Cs3KEu4Mo8O32 [F222] / r2SCAN (remark: the magnetic order is undecided) / largest site-resolved magnetic moment 5.93 Bohr magnetons / magnetization 0.36 T / energy gain of the FM state over the most stable alternative spin configuration 0.0 meV per magnetic atom
La23Mg4Ir7 [P6_3mc] / r2SCAN (remark: the magnetic order is undecided) / largest site-resolved magnetic moment 0.06 Bohr magnetons / magnetization 0.01 T / magnitude of the spin polarization at the Fermi level 0.00 % / energy gain of the FM state over the most stable alternative spin configuration 1 meV per magnetic atom
CuAl8Si7O28 [P1] / r2SCAN / largest site-resolved magnetic moment 0.56 Bohr magnetons / magnetization 0.02 T
MgCoAs2O7 [P1] / r²SCAN+U / largest site-resolved magnetic moment 2.60 Bohr magnetons / magnetization 0.00 T / energy gain of the FM state over the most stable alternative spin configuration -1 meV per magnetic atom
Fe3Pd8 [I4/mmm] / r2SCAN / largest site-resolved magnetic moment 3.36 Bohr magnetons / magnetization 0.90 T / magnitude of the spin polarization at the Fermi level 53 % / energy gain of the FM state over the most stable alternative spin configuration 4 meV per magnetic atom
Fe4Al2C [I4_1/amd] / r2SCAN (remark: the magnetic order is undecided) / largest site-resolved magnetic moment 2.23 Bohr magnetons / magnetization 0.29 T / magnitude of the spin polarization at the Fermi level 22 % / energy gain of the FM state over the most stable alternative spin configuration -44 meV per magnetic atom
rosiaite-type MnSb2O6 / r²SCAN+rVV10 / largest site-resolved magnetic moment 4.30 Bohr magnetons / magnetization 0.00 T / energy gain of the FM state over the most stable alternative spin configuration -8 meV per magnetic atom [expt.: saturation moment per atom 0.5444 μB (powder, in a saturating field, 2.4 K, pulsed-field magnetisation up to 25 T); MnSb2O6 (trigonal chiral P321): ordered moment 4.6 μB (for Mn, 2.6 K, neutron powder diffraction)]
La4IrO7 [C2/m] / r2SCAN (remark: the magnetic order is undecided) / largest site-resolved magnetic moment 0.17 Bohr magnetons / magnetization 0.02 T / magnitude of the spin polarization at the Fermi level 26 % / energy gain of the FM state over the most stable alternative spin configuration 0.0 meV per magnetic atom